{"compound": "hexagonal LiZnSb", "space_group": "P6_3mc, #186", "method": "r²SCAN", "calculated band gap [eV]": 0.81}
{"compound": "CsCu2P", "space_group": "I4_1/amd, #141", "method": "HSE06", "calculated band gap [eV]": 1.84}
{"compound": "Rb3BP2", "space_group": "C2/c, #15", "method": "HSE06", "calculated band gap [eV]": 2.34}
{"compound": "Ag2MgSiSe2S2", "space_group": "C2", "method": "r²SCAN", "calculated band gap [eV]": 1.61}
{"compound": "Pr2Sm3Sn4", "space_group": "P21/c", "method": "HSE06", "remark": "4f levels left out", "calculated band gap [eV]": 0.00}
{"compound": "Si3P4", "space_group": "I-42m, #121", "method": "HSE06", "calculated band gap [eV]": 1.08}
{"compound": "Ag2InGaTe4", "space_group": "I-4", "method": "r²SCAN", "calculated band gap [eV]": 0.66, "measured": "AgGa0.5In0.5Te2 (alloy, I-42d): band gap = 1.14 eV (film, optical absorption)"}
{"compound": "hedenbergite (CaFeSi2O6)", "method": "r²SCAN+U", "calculated band gap [eV]": 3.14}
{"compound": "FeMoO4", "space_group": "P-1, #2", "method": "HSE06", "calculated band gap [eV]": 2.00}
{"compound": "Ba3Sn2", "space_group": "P4/mbm", "method": "HSE06", "calculated band gap [eV]": 0.00}
{"compound": "BaSc2F8", "space_group": "C2, #5", "method": "r²SCAN", "calculated band gap [eV]": 7.08}
{"compound": "Sr2CoRuO6", "space_group": "C2/m", "method": "r²SCAN+U", "calculated band gap [eV]": 0.68}